DFT results

When WPd3 (I4/mmm) (pressure: 5 GPa) is calculated with DFT (PBEsol), the calculated E_gap is 0.0 eV. We ran BEEF-vdW on Ca2N2H (C2/c) and found that its cell volume per atom is 15 Å³/atom. When MgTaN2 (I4_1/amd) is calculated with DFT (PBEsol), the cell volume per atom is 10 Å³/atom. When In3Al2SbAs4 (R3m) is calculated with PET-MAD-S 1.6 (machine-learned potential), the lowest zone-center optical phonon frequency (negative if imaginary) is 31.43 cm⁻¹, the lattice thermal conductivity (κ_xx + κ_yy + κ_zz)/3 at 300 K is 10.65 W/m-K, the κ_L (⊥ c, 300 K) is 13.22 W/m-K, the lattice contribution to the c-axis thermal conductivity at 300 K is 5.507 W/m-K and the κ_l,avg (300 K, no isotope scattering) is 10.66 W/m-K. We ran LDA+SOC on zinc blende indium phosphide (F-43m) (remark: without LO-TO splitting) and found that its highest Γ-point phonon frequency is 304 cm⁻¹. Experimentally, it has a highest zone-centre phonon of 304 cm⁻¹ (at room temperature, by Raman scattering, on a single crystal). We ran PET-MAD-S 1.6 (machine-learned potential) on Zr6PdIn (Pm-3) and found that its B_0 is 99 GPa. We ran r2SCAN meta-GGA on cristobalite-type germanium dioxide (P4_12_12) (+0.75% [100] uniaxial strain) and found that its E_strained − E_unstrained is 0.118 meV atom⁻¹ and its tension-positive uniaxial stress is 0.349 GPa. We ran rev-vdW-DF2 on Y2HfZrN2O4 (C2) (remark: doubtful: it includes the strain energy of another functional's geometry) and found that its formation enthalpy is -3.0 eV per atom. When HfZrRu2Sn2 (P-4m2) is calculated with HSE06 hybrid DFT, the lowest zone-center optical phonon frequency (negative if imaginary) is -50.42 cm⁻¹. When TaSi2C3 (P6_3mc) is calculated with DFT (PBEsol) (remark: without LO-TO splitting), the highest Γ-point phonon frequency is 799 cm⁻¹. When CdAg (I41/amd) is calculated with DFT-LDA, the N(E) within ~0.2 eV of E_F is 0.258 states/eV per atom. When Ti2Bi (I4/mmm) is calculated with PET-OMat-S (machine-learned potential), the cell volume per atom is 21 Å³/atom.